{"compound": "monoclinic Rh2PaGd", "space_group": "P21/m, monoclinic", "method": "DFT (r2SCAN)", "field gradient Vzz (Gd) [×10²¹ V/m²]": -2.86, "field gradient's asymmetry (Gd)": 0.98, "quadrupole coupling size (Gd) [MHz]": 87.9, "highest NQR line (Gd) [MHz]": 50.5}
{"compound": "ZrTaAu", "space_group": "P4/nmm", "method": "DFT (r2SCAN)", "colour CIELAB (L*)": 76, "colour CIELAB (a*)": -1, "colour CIELAB (b*)": -2, "colour CIELAB (C*)": 3}
{"compound": "rhombohedral Au3Na2CsSb2", "space_group": "R-3m, rhombohedral", "method": "r²SCAN+rVV10", "electrons per atom (filled shells, Cs 5p)": 6.0, "band centre from the valence band top (filled shells, Cs 5p) [eV]": -9.21, "electrons per atom (filled shells, Au 5d)": 9.8, "band centre from the valence band top (filled shells, Au 5d) [eV]": -4.29, "electrons per atom (filled shells, Sb 5s)": 1.7, "band centre from the valence band top (filled shells, Sb 5s) [eV]": -9.12}
{"compound": "rutile NiF2", "space_group": "P42/mnm, tetragonal", "method": "r²SCAN+U", "elastic constant (C11) [GPa]": 146, "elastic constant (C12) [GPa]": 118, "elastic constant (C13) [GPa]": 95.7, "elastic constant (C33) [GPa]": 222, "elastic constant (C44) [GPa]": 45.5, "elastic constant (C66) [GPa]": 104, "measured": "C11 = 145 GPa (300 K, ultrasonic pulse superposition), C12 = 110.4 GPa (300 K, ultrasonic pulse superposition), C13 = 90.9 GPa (300 K, ultrasonic pulse superposition), C33 = 220.8 GPa (300 K, ultrasonic pulse superposition), C44 = 46.5 GPa (300 K, ultrasonic pulse superposition), C66 = 99.4 GPa (300 K, ultrasonic pulse superposition)"}
{"compound": "tetragonal IrRh4", "space_group": "I4/m, tetragonal", "method": "DFT (r2SCAN)", "plasma frequency [eV]": 8.85, "rms Fermi velocity [×10⁵ m/s]": 5.89, "resistivity times mean free path [×10⁻¹⁶ Ω m²]": 3.95, "lowest plasma frequency [eV]": 8.78, "highest plasma frequency [eV]": 8.98, "resistivity times mean free path along best axis [×10⁻¹⁶ Ω m²]": 3.84}
{"compound": "monoclinic NaBrO4·H2O", "space_group": "C2/c, monoclinic", "method": "DFT (r2SCAN)", "nearest neighbours (H–O) [Å]": 0.97, "nearest neighbours (Br–O) [Å]": 1.62, "nearest neighbours (Na–O) [Å]": 2.36}
{"compound": "monoclinic V8Hf3Sc", "space_group": "Cm, monoclinic", "method": "DFT (r2SCAN)", "volume [Å³ per atom]": 17.0}
{"compound": "tetragonal OsFr3F7", "space_group": "P4/mbm, tetragonal", "method": "DFT (r2SCAN)", "net magnetic moment [μB per atom]": 0.18}
{"compound": "tetragonal InSr2O3Br", "space_group": "P4/nmm, tetragonal", "method": "r²SCAN+rVV10", "electron mass (in the ab plane) [m_e]": 0.31, "electron mass (along c) [m_e]": 0.56}
{"compound": "Ba4MgGe2N6", "space_group": "Fddd", "method": "DFT (r2SCAN)", "bulk over shear modulus": 2.68, "longitudinal sound speed [km/s]": 4.49, "transverse sound speed [km/s]": 2.24, "mean sound speed [km/s]": 2.52, "Debye temperature [K]": 283, "minimum lattice thermal conductivity [W/(m K)]": 0.71}
{"compound": "monoclinic LiSi2As3", "space_group": "Cc, monoclinic", "method": "DFT (r2SCAN)", "distance to the next valence band [eV]": 0.19}
{"compound": "monoclinic SnCuBaAs2", "space_group": "C2/m, monoclinic", "method": "r²SCAN+rVV10", "states at the Fermi level [per eV per atom]": 0.43}